Simulation summary

Crystal	Space group	Case	experiment	Functional	Remark	Result
YNi4Ga2Al	R-3m	(10-10) surface, 3.5 Å film	-	DFT-HSE06	doubtful: it includes the strain energy of another functional's geometry	surface energy 1.70 J/m²
Ga2Al3P3Sb2	Imm2	(0 1 0)-oriented surface, 10.1 Å thin film	-	DFT-PBEsol	-	electron affinity 4.54 eV
BaPdSbO6	P312	(11-20)-oriented surface, 10.5 Å thin film	-	DFT-PBEsol	-	mean distance to the nearest neighbour 2.003 Å; distance between the film's outermost nuclei 9.865 Å; shortest distance between two atoms 1.806 Å
Hf3Zr3PdSb2	P31m	Hf_Zr⁰ center, 27-atom supercell, referenced to the pure elements	-	DFT-HSE06	doubtful: it includes the strain energy of another functional's geometry	defect formation energy 0.33 eV
CuTa2O6 (copper(II) tantalate)	P-1	(1 0 0)-oriented surface, 10.9 Å thin film	-	DFT-r2SCAN	not the ground state	electron affinity 5.02 eV
InGa2Al5As8	Cm	-	-	rSCAN	-	calculated widest gap near the Fermi level 1.363 eV; calculated gap between filled and empty levels 1.363 eV
CaPtO3	P6_322	-	-	EV93	doubtful	hole mass (harmonic mean over directions) 2.414 m_e
Pb2SeTe	Pmmn	-	PbSe0.5Te0.5 (alloy, Fm-3m): band gap 0.3 eV (300 K, optical gap)	HSE12	-	calculated smallest direct gap 1.011 eV